{"formula": "beta-tin", "sg": "I41/amd, tetragonal", "case": "pressurized to 8 GPa", "xc": "DFT (r2SCAN)", "volume [Å³ per atom]": 24.6, "measured": "Sn (I41/amd) at ambient pressure: volume 27.05 Å³/atom (diffraction)"}
{"formula": "thallium bismuth selenide", "sg": "C2/m, monoclinic", "xc": "DFT-PBEsol", "volume [Å³ per atom]": 28.8}
{"formula": "rock-salt scandium nitride", "sg": "Fm-3m, cubic", "case": "+1% [001] uniaxial strain", "xc": "DFT (r2SCAN)", "volume [Å³ per atom]": 11.4, "measured": "unstrained ScN (Fm-3m): volume 10.94 Å³/atom (diffraction)"}
{"formula": "3C-silicon carbide", "case": "biaxial ε∥ = +1%, (001) plane", "xc": "Tersoff (force field)", "volume [Å³ per atom]": 10.5, "measured": "unstrained SiC (F-43m): volume 10.35 Å³/atom (diffraction)"}